DFT results

Cs2PdH3Cl [Amm2] by PET-MAD-S 1.6+D3(BJ) (machine-learned potential) (remark: doubtful: it relaxed to a cell whose proportions differ from the given one's by over 8%) → lowest optical phonon frequency at Γ (imaginary shown as negative) 45.32 cm^-1
tetragonal SrMgAu₅ intermetallic [I4̄m2, tetragonal] by PET-MAD-S 1.6 (machine-learned potential) → lowest optical phonon frequency at Γ (imaginary shown as negative) 45.94 cm^-1
rhombohedral yttrium aluminum oxide YAlO₃ [R32, rhombohedral] by PBEsol → lowest optical phonon frequency at Γ (imaginary shown as negative) 124.8 cm^-1, average electronic part of the relative permittivity 3.974, lattice thermal conductivity (κ_xx + κ_yy + κ_zz)/3 at 300 K 3.106 W/(m·K), lattice contribution to the thermal conductivity normal to the c axis at 300 K 3.335 W/(m·K), lattice thermal conductivity parallel to c (300 K) 2.649 W/(m·K), lattice thermal conductivity (κ_xx + κ_yy + κ_zz)/3 at 300 K with one isotope per element 3.106 W/(m·K) [lab value: YAlO3 (orthorhombic distorted perovskite (Pbnm), Pnma): electronic permittivity 3.677 (single crystal, along a, 300 K, spectroscopic ellipsometry); YAlO3 (orthorhombic, Pnma): thermal conductivity 11 W/(m K) (single crystal, 300 K, undoped), thermal conductivity 11 W/(m K)]
tetragonal Mg₃BN₃ [P4/mmm, tetragonal] by HSE06 → lowest optical phonon frequency at Γ (imaginary shown as negative) 151.6 cm^-1
Hf2IrCu [Fm-3m], on the lattice of Hf2FeCu by r2SCAN → lowest optical phonon frequency at Γ (imaginary shown as negative) 91.05 cm^-1
hexagonal RbBrF₂ [P6₃/mmc, hexagonal], ε_biax = +2% in the (0001) plane by SevenNet-0 (machine-learned potential) → lowest optical phonon frequency at Γ (imaginary shown as negative) 14.00 cm^-1
monoclinic ZrTiTa₄Mo₆ intermetallic [C2/m, monoclinic] by EAM (force field) → lowest optical phonon frequency at Γ (imaginary shown as negative) 83.00 cm^-1
trigonal Sn₃Pb₃S₄Se₂ [P3m1, trigonal] by r2SCAN → lowest optical phonon frequency at Γ (imaginary shown as negative) -51.71 cm^-1
tetragonal Rh₃Cu intermetallic [P4/mmm, tetragonal] by MACE-MPA-0 (machine-learned potential) → lowest optical phonon frequency at Γ (imaginary shown as negative) 117.0 cm^-1
akimotoite (MgSiO3) [R-3], +2.25% shear strain between [11-20] and [0001] by PBEsol → lowest optical phonon frequency at Γ (imaginary shown as negative) 276.9 cm^-1
orthorhombic cesium magnesium copper selenide CsMgCuSe₂ [Cmme, orthorhombic] by PET-OMat-S (machine-learned potential) → lowest optical phonon frequency at Γ (imaginary shown as negative) -38.80 cm^-1
trigonal TiSn₂S₂Se₄ [P3m1, trigonal] by rVV10 → lowest optical phonon frequency at Γ (imaginary shown as negative) -60.82 cm^-1
rhombohedral Mn₂Mg₂S₃Se [R3m, rhombohedral] by PET-OMat-S (machine-learned potential) (remark: not the ground state) → lowest optical phonon frequency at Γ (imaginary shown as negative) 41.83 cm^-1
tetragonal calcium nickel silver silicide CaNiAgSi₂ [I4̄m2, tetragonal] by PBEsol → lowest optical phonon frequency at Γ (imaginary shown as negative) 112.6 cm^-1
cubic rubidium palladium hydride Rb₂PdH₆ [Fm3̄m, cubic], +1.6% strain applied along the [110] axis by PBEsol → lowest optical phonon frequency at Γ (imaginary shown as negative) 72.58 cm^-1, average electronic part of the relative permittivity 2.840, orientationally averaged refractive index in the long-wavelength limit 1.685
CaTiIr [P4/nmm] by PBEsol → lowest optical phonon frequency at Γ (imaginary shown as negative) 91.30 cm^-1, phonon-limited in-plane resistivity ρ_ab at 300 K 55.86 μΩ·cm, phonon-limited resistivity along the c axis at 300 K 178.7 μΩ·cm, e-ph coupling constant 0.494, electronic mean free path ℓ at 300 K 2.353 nm